Simulation summary

At the rVV10 level, PN2F5 (space group P1) (at 3 GPa) shows a computed bandgap of 7.13 eV.
According to DFT-HSE06, ZnAu2SiS4 (space group Pmn21) (-3.6% (001) biaxial strain) has a computed Eg (direct) of 2.384 eV.
According to PET-MAD-S 1.6 (machine-learned potential), Li3FrS2 (space group P-3m1) has an average volume per atom of 33.5 Å^3/atom.
According to WC, Ti4N (space group Pm-3m) has an average volume per atom of 14.0 Å^3/atom.
According to DFT-r2SCAN, Sc6As3TeSe2 (space group C2/m) has an average volume per atom of 21.3 Å^3/atom.
According to DFT (LDA), PbKF3 (space group Pmmn) has a formation enthalpy of -2.57 eV atom⁻¹.
As measured, Ag2CsI3 (Pnma) has a volume of 39.52 Å³/atom (diffraction). At the DFT (LDA) level, Ag2CsI3 (space group Immm) shows an average volume per atom of 34.8 Å^3/atom.
According to WC, NaAuHPS4 (space group P1) has a formation enthalpy of -0.37 eV atom⁻¹.